DFT results

formula	symmetry	case	functional	remark	result	measured
ZrS	P4/nmm	-0.8% biaxial strain in the (110) plane	r²SCAN	-	average volume per atom 18 Å^3/atom	unstrained ZrS (P4/nmm): volume = 19.88 Å³/atom (diffraction)
AgAuCa$_2$Cu$_2$Si$_4$	#21	-	r2SCAN+D3(BJ)	-	average volume per atom 17 Å^3/atom	-
LuCuOS	R-3m	-	GGA-PBEsol	-	Debye temperature from elastic wave velocities 365.1 K	-
Ag$_5$Pd	#65	+1.6% biaxial strain in the (100) plane	r²SCAN	-	lowest optical-branch frequency at the BZ center (negative for an imaginary mode) 86.82 cm^-1	-
Br$_2$FrK	#166	-	PET-MAD-S 1.6 (machine-learned potential)	-	average volume per atom 44 Å^3/atom	-
MgSe$_3$Te$_2$Zn$_4$	#8	-	HSE	doubtful: it includes the strain energy of another functional's geometry	formation energy from the elements -0.8 eV per atom	-
Cd$_5$HgSSe$_5$	#146	-	GGA-PBEsol	-	average volume per atom 28 Å^3/atom	-
AgHgMg$_2$Zn$_2$	#12	-	HSE	doubtful: the cell and its end members may not have kept one structure	energy of mixing ΔE$_{mix}$ (reference states: Mg$_2$AgZn$_3$ and Mg$_2$AgHg$_3$, both in space group R-3m) -7.844 meV atom⁻¹	-
AuGaSe$_2$	#84	+1% biaxial strain in the (110) plane	PET-OMat-S (machine-learned potential)	-	lowest optical-branch frequency at the BZ center (negative for an imaginary mode) 40.60 cm^-1	-
wurtzite aluminum arsenide	#186	at 1 GPa	GGA-PBEsol	without LO-TO splitting	highest-frequency Γ mode without LO–TO splitting 363 cm^-1	AlAs (zinc blende, F-43m) at ambient pressure: highest zone-centre phonon = 363 cm⁻¹ (Raman)
ZrNiCdAl	P-6m2	-	HSE	doubtful: it includes the strain energy of another functional's geometry	formation energy from the elements -0.3 eV per atom	-
O$_5$Sc$_2$Sr$_2$	#12	at 2.5 GPa	B1WC	-	calculated direct band gap 4.913 eV	-
10H-zinc(II) sulfide	-	+1.5% biaxial strain in the (11-20) plane	Stillinger-Weber (force field)	-	energy relative to the unstrained structure 2.631 meV atom⁻¹; mean in-plane stress σ$_∥$ (positive = tensile) 1.415 GPa	-
Co4CdInGe4	C2/m	-	r²SCAN	-	theoretical density 8.362 g/cm³; mean nearest-neighbour distance 2.368 Å; unit cell dimension a 11.92 Å; length of lattice vector b 4.307 Å; c 7.478 Å; conventional unit cell angle β 128.8 °	-
Cu$_7$V	#225	-	GGA-PBEsol	-	formation energy from the elements 0.2 eV per atom	-
Cu$_{10}$InSn	#12	-	HSE	-	formation energy from the elements 0.0 eV per atom	-
ordered Na$_{0.5}$Li$_{0.5}$Br	#123	-	GGA-PBEsol	-	polycrystalline shear wave velocity 2.076 km s⁻¹; Debye temperature from elastic wave velocities 240.6 K	-
AgAlSiSe4	I-4	-	SCAN	-	effective mass of electrons 0.25 m_0	-
AgAsCl$_6$Rb	#5	-	SevenNet-l3i5 (machine-learned potential)	-	average volume per atom 32 Å^3/atom	-
CoPdAg2In	P3m1	+2.4% biaxial strain in the (0001) plane	LDA	-	magnetic moment 0.4 μ_B/atom	-
Y2SiMoO8	I-4	+2.4% biaxial strain in the (001) plane, other dimensions held	SevenNet-0+D3(BJ) (machine-learned potential)	-	energy relative to the unstrained structure 14.51 meV atom⁻¹; mean in-plane stress σ$_∥$ (positive = tensile) 7.783 GPa	-
Ag$_3$S$_3$SeV	#160	-	HSE	-	calculated direct band gap 1.908 eV; direction-averaged hole mass m$_h$ (harmonic mean) 0.702 m_0	-
Ge$_4$S$_2$SeTe	#8	at 1.5 GPa	r²SCAN	without LO-TO splitting	highest-frequency Γ mode without LO–TO splitting 274 cm^-1	-
Ge$_2$Ni$_2$PdPt	#99	-	r²SCAN	-	average volume per atom 14 Å^3/atom	-